DFT results

| Crystal | Symmetry | System | Functional | V/N [Å³ per atom] | expt. |
|---|---|---|---|---|---|
| YBa2Cu3O7 | Pmmm | -1.5% biaxial strain in the (010) plane | PBEsol | 12.7 | unstrained YBa2Cu3O7 (Pmmm): volume 13.28 Å³/atom (diffraction) |
| Zn2GeSiN4 | P21 | - | PET-OMAD-S (machine-learned potential) | 10.8 | - |
| Sc2ZnO4 spinel | - | - | PBEsol | 11.7 | - |
| monoclinic AlGaIn2N4 | #6 | +2% uniaxial strain along [010] | PBEsol | 13.3 | - |
| orthorhombic Co5Fe3 | #25 | - | PBE | 11.4 | - |
| rhombohedral Sb2STe2 | #160 | -0.5% biaxial strain in the (0001) plane | LDA | 27.9 | - |
| rhombohedral Co8MoTi3 | #160 | - | PBEsol | 11.7 | - |
| cubic PbRbBr3 | - | at 4 GPa | MACE-MPA-0 (machine-learned potential) | 36.7 | - |